First-principles data

Zn₂LaAuTe₄ (P2/m, no. 10), under an applied pressure of 3 GPa by r2SCAN (remark: doubtful: the cell's symmetry or starting geometry may have kept it from a lower structure) -> longest Zn bond length in the first coordination shell 2.875 Å, ΔV/V0 -6.198 %
BiTl₂FeO₆ (R3, no. 146) by PBEsol (remark: not the ground state; without LO-TO splitting) -> maximum zone-center phonon frequency (no LO-TO splitting) 496 cm^-1
Cu₃TaS₃Te (R3m, no. 160), +1% strain applied along the [11̄00] axis by r2SCAN -> volume per atom 22.2 Å^3/atom
GaNbO₄ (Cmmm, no. 65) by r2SCAN -> electron effective mass m* 0.67 m_0
MgMoN2 (P63/mmc), +0.5% uniaxial strain along [11-20] by r2SCAN -> hole eff. mass (directional harmonic avg.) 0.415 m_0, strain energy per atom 0.359 meV/atom, uniaxial stress σ (positive in tension) 2.577 GPa
CaPtO₃ (P6₃22, no. 182) by r2SCAN -> ΔEf -1.71 eV/atom
Ca2Pt2Al (Immm) by r2SCAN+rVV10 (remark: doubtful: it includes the strain energy of another functional's geometry) -> ΔEf -1.04 eV/atom
Ba₂SrRu₃O₉ (R3̄m, no. 166) by PBEsol -> volume per atom 13.1 Å^3/atom
Ba₂Au₆SiGe (P4mm, no. 99) by PBEsol -> density of states N(E) averaged over approximately EF ± 0.2 eV 0.493 states/eV per atom
scheelite SrWO4 (I41/a), +1.5% uniaxial strain along [110] by r2SCAN (remark: doubtful) -> electron effective mass m* 2.96 m_0
In₄B₂P₃As₃ (P3m1, no. 156) by GAM -> volume per atom 23.0 Å^3/atom
AlCoNi₂C (P4/mmm, no. 123) by r2SCAN -> calculated density 6.874 g cm⁻³, mean nearest-neighbour distance 2.018 Å, length of lattice vector a 3.745 Å, length of lattice vector c 3.708 Å, mean distance between the cobalt site and the 2 closest atoms 1.854 Å
TaWS₃Se (P3m1, no. 156) by r2SCAN+D3(BJ) -> volume per atom 19.3 Å^3/atom
LaTaO4 (Cmc21), -3% uniaxial strain along [100] by PBEsol -> strain energy per atom 12.32 meV/atom, uniaxial stress σ (positive in tension) -9.197 GPa
AgCdGaTe₃ (P1, no. 1), Cm ordering, 71% unlike pairs by HSE06 -> volume per atom 32.4 Å^3/atom
PF3 (Ama2), at 4 GPa by GW (G₀W₀@r2SCAN) -> theoretical band gap 9.83 eV
SrMg₂Hg₂ (I4/mmm, no. 139), (100) in-plane biaxial strain of +2.4%, no out-of-plane cell relaxation by PBEsol -> density of states N(E) averaged over approximately EF ± 0.2 eV 0.560 states/eV per atom, strain energy per atom 8.236 meV/atom, average of the two in-plane principal stresses (tension taken as positive) 1.989 GPa
Ge₂SSe₃ (Cm, no. 8) by r2SCAN+D3(BJ) -> electron effective mass m* 0.53 m_0
CuTl5 (P4/mmm), on the lattice of CuIn5 by optB88-vdW (remark: doubtful) -> density of states N(E) averaged over approximately EF ± 0.2 eV 0.411 states/eV per atom
TaPtSe₃Te (Cm, no. 8), biaxially strained by +1% in the (100) plane by r2SCAN+D3(BJ) -> theoretical band gap 0.00 eV
CrNi6Sb (P4/mmm), +0.8% uniaxial strain along [110] by MACE-MPA-0 (machine-learned potential) -> strain energy per atom 0.486 meV/atom, uniaxial stress σ (positive in tension) 1.588 GPa
V₄O₅ (I4/m, no. 87) by PBEsol (remark: doubtful) -> volume per atom 9.3 Å^3/atom
C₁₆H₁₂N₈Te₂ (P1̄, no. 2) by rVV10 -> theoretical Eg^dir 1.760 eV
Mn2GeSe4 (I-42m), -2.4% uniaxial strain along [001] by r2SCAN (remark: doubtful: it relaxed to a cell whose proportions differ from the given one's by over 8%) -> volume per atom 26.4 Å^3/atom; vs measured: unstrained Mn2GeSe4 (Pnma): volume 23.35 Å³/atom (diffraction)